Y6As2Sb3Bi (C2/m) ((001)-plane biaxial strain: -0.5%) was studied in r2SCAN meta-GGA, where its density of states within about 0.4 eV of the Fermi energy equals 0.116 states/eV per atom, its elastic strain energy equals 0.612 meV/atom and its ⟨σ∥⟩ (tension positive) equals -0.651 GPa. CoNi2Li (P4/mmm) was studied in MS1, where its V/N equals 11.1 Å³/atom. Within rVV10, C3F5AuClN (P21/m) is found to have a conduction-band effective mass of 1.46 m₀. Within SCAN0, Pb3P2Se6 (P-3) (+2% uniaxial deformation along [1-100], cell otherwise fixed) is found to have a computed band gap of 2.10 eV. CuTl5 (P4/mmm) was studied in SevenNet-0 (machine-learned potential), where its V/N equals 27.5 Å³/atom. Within SevenNet-0 (machine-learned potential), MgNiPtIn (P4/mmm) (remark: without LO-TO splitting) is found to have a highest Γ-point phonon frequency of 255 cm⁻¹. Within GGA-PBEsol, Cd4SeTeS2 (Amm2) (+1.6% (100) biaxial strain, out-of-plane dimension fixed) is found to have a computed band gap of 0.17 eV. Within TASK, YZnPTe (R-3m) is found to have a computed minimum vertical band gap of 0.733 eV. Fe4ZnGa (C2/m) (spins parallel) was studied in GGA-PBEsol, where its V/N equals 11.7 Å³/atom. Within r2SCAN meta-GGA, Ag2ZnSiS2Te2 (Pm) (remark: doubtful: the gap is so narrow that the bands may be inverted) is found to have a conduction-band effective mass of 0.17 m₀. CrSe (chromium(II) selenide) (P63/mmc) was studied in DFT-LDA, where its density of states within about 0.2 eV of the Fermi energy equals 0.744 states/eV per atom, its degree of spin polarisation around EF equals 1.35 %, its largest on-site spin moment equals 2.357 μB, its magnetocrystalline anisotropy energy (positive for an easy axis) equals -0.077 meV/atom, its Ku equals -0.793 MJ/m³ and its mL (most magnetic element) equals -0.006 μB. In the lab, it shows an ordered moment of 2.9 μB (powder, for Cr, in the basal plane, neutron diffraction). Within MACE-MPA-0 (machine-learned potential), RuRh2Ga3 (P4/mmm) is found to have a stiffness matrix element C44 of 77.86 GPa, a ν_VRH of 0.319, a vL (polycrystal) of 5.368 km/s, a vt (polycrystal) of 2.770 km/s and an elastic Debye temperature θD of 383.4 K. Within GGA-PBEsol, La2Rh4IrAs3 (P-4m2) is found to have a V/N of 18.2 Å³/atom. Within vdW-DF3-opt2, Na2AgPS4 (I-4) (cell parameters taken from Na2AgAsS4) is found to have a computed minimum vertical band gap of 2.033 eV. Within r2SCAN-L, YPdGeSi (Cmcm) is found to have a computed band gap of 0.00 eV. CuC4N6 (P42/mnm) was studied in HSE06 hybrid DFT, where its computed band gap equals 3.64 eV. Within PET-OMat-S (machine-learned potential), MnFe4Co15 (P4/mmm) is found to have a stiffness matrix element C44 of 120.8 GPa, a ν_VRH of 0.270, a vL (polycrystal) of 5.317 km/s, a vt (polycrystal) of 2.985 km/s and an elastic Debye temperature θD of 444.2 K. Ti2Fe7 (Fmmm) was studied in PET-OMat-S (machine-learned potential), where its formation enthalpy equals -0.16 eV atom⁻¹. Within r2SCAN meta-GGA, In3Ga3P5As (P3m1) is found to have a V/N of 23.4 Å³/atom. Within vdW-DF-cx, NiS2 (P-3m1) is found to have a V/N of 14.8 Å³/atom. Measurements on NiS2 (Pa-3) find a volume of 15.24 Å³/atom (135 K, diffraction). LuScGe2O7 (C2) was studied in r2SCAN meta-GGA, where its V/N equals 13.0 Å³/atom. Within PET-OMAD-S (machine-learned potential), Li3Nb2S11 (C2/c) is found to have a G_VRH of 7.89 GPa, a Young's modulus E in the Hill approximation of 19.28 GPa, a ν_VRH of 0.221, a vL (polycrystal) of 2.928 km/s, a vt (polycrystal) of 1.752 km/s and an elastic Debye temperature θD of 204.2 K. Within HSE06 hybrid DFT, PdGeS (Pca21) is found to have an optical absorption threshold at 10 per micron of 1.367 eV, a reflectance at 589 nm of 46.95 %, a refractive index n (λ = 589 nm) of 4.850, an optical extinction coefficient at a wavelength of 589 nm of 1.532, a refractive index n (λ = 193 nm) of 1.683 and an optical extinction coefficient at a wavelength of 193 nm of 1.852. Within rSCAN, MgCu2SnTe4 (I-42m) (remark: doubtful: it includes the strain energy of another functional's geometry) is found to have a formation enthalpy of -0.39 eV atom⁻¹. Within HSE06 hybrid DFT, Be2ZnSe2Te (I-4m2) is found to have a computed band gap of 2.92 eV. CaSn2S3 (P-3m1) was studied in r2SCAN meta-GGA, where its ρ equals 4.226 g/cc, its avg. NN distance rNN equals 2.886 angstrom, its a-axis lattice constant equals 4.095 angstrom, its c-axis lattice parameter equals 10.11 angstrom and its average S-site bond length (6 nearest neighbors) equals 2.904 angstrom. Within HSE06+BSE, anatase (titanium dioxide) ([100] axis strained uniaxially by -1%) is found to have a median optical transition energy of 5.911 eV. V2PdCu (P4/mmm) was studied in HSE06 hybrid DFT, where its bulk modulus K equals 198 GPa. B2 IrAl was studied in HSE06 hybrid DFT (remark: doubtful), where its mean carrier speed at the Fermi energy equals 6.403 10⁵ m/s. Rb3NbCO8 (Cm) was studied in PET-MAD-S 1.6 (machine-learned potential), where its V/N equals 17.4 Å³/atom. Within PBEsol+SOC, Mn3GeSn2 (P6/mmm) (spin polarisation off) is found to have a computed band gap of 0.00 eV. Within EAM (force field), TaTiAl10 (R-3) ((11-20)-plane biaxial strain: -0.5%) (remark: doubtful: it relaxed to a cell whose proportions differ from the given one's by over 8%) is found to have a V/N of 16.9 Å³/atom.